Calculated properties

Formula, Space group, System, Method, Remark, Result, lab value
ScInN2, P3m1, external pressure of 5 GPa, TASK, -, computed smallest direct gap 2.514 eV, -
InSe, -, "sheet, +3% biaxial strain in its plane", HSE06@PBE, -, electron affinity 3.5 eV, -
SnSi3O8, C2/m, external pressure of 9 GPa, PBEsol, -, computed smallest direct gap 3.709 eV, -
HfZrO4, -, "atomically thin sheet, -1% in-plane uniaxial strain perpendicular to the shortest lattice vector", PBE, -, ionization potential 7.9 eV, -
ScVAs2, R-3m, +1.6% (0001) biaxial strain, revPBE, -, density of states within about 0.2 eV of the Fermi level 0.909 states/eV per atom; mean Fermi velocity 2.134 10⁵ m/s; spin polarisation near the Fermi level 78.11 %; largest spin moment on one atom 1.646 μB, -
VSnS4, C2/m, -, PBE+D3(BJ), -, magnetic moment 0.1 μB/atom, -
PbTiO3, Pm-3m, external pressure of 5 GPa, PBEsol, -, lattice constant a 3.887 Å; density 8.569 g/cm³; mean distance to the nearest neighbour 2.104 Å, "PbTiO3 (cubic, Pm-3m) at ambient pressure: a = 3.97 Å; PbTiO3 (macedonite, tetragonal, P4mm) at ambient pressure: density 7.82 g/cm³ (natural mineral)"
RuRhCo2Al4, Pmm2, "+1.6% uniaxial strain along [010], other dimensions held", PBEsol, -, mean distance to the nearest neighbour 2.486 Å; shortest distance from Rh to its first shell of neighbours 2.512 Å; longest distance from Rh to its first shell of neighbours 2.989 Å, -
L10 MnGa, P4/mmm, -, PBE, -, density of states within about 0.2 eV of the Fermi level 0.470 states/eV per atom; mean Fermi velocity 5.244 10⁵ m/s; spin polarisation near the Fermi level -27.77 %; largest spin moment on one atom 2.464 μB, -
cubic BN, -, "+2% equibiaxial strain in (001), other strain components zero", PBE+D4, -, "energy relative to the unstrained cell 13.41 meV/atom; mean in-plane stress, positive in tension 18.04 GPa", -
WMoS2Se2, P-6m2, -0.75% uniaxial strain along [1-100], PBE+D3(BJ), doubtful, mean electronic relative permittivity 13.04; long-wavelength refractive index (mean over directions) 3.612, -
Bi2CoAlO6, Pmm2, -, r²SCAN+rVV10, not the ground state, magnetic moment 0.4 μB/atom, -
CuInO2, P4/mmm, external pressure of 12 GPa, PBE, -, volume 11 Å³/atom, CuInO2 (R-3m) at ambient pressure: volume 13.60 Å³/atom (diffraction)
Sn4SiGe3, P3m1, -1.5% (0001) biaxial strain, LDA, -, "density of states within about 0.2 eV of the Fermi level 0.104 states/eV per atom; energy relative to the unstrained cell 4.872 meV/atom; mean in-plane stress, positive in tension -1.974 GPa", -
HfSn3O8, P-42m, external pressure of 4 GPa, revPBE, -, computed smallest direct gap 1.389 eV, -
Sb, Pm-3m, external pressure of 0.5 GPa, RPBE, -, elastic constant C44 11.72 GPa, -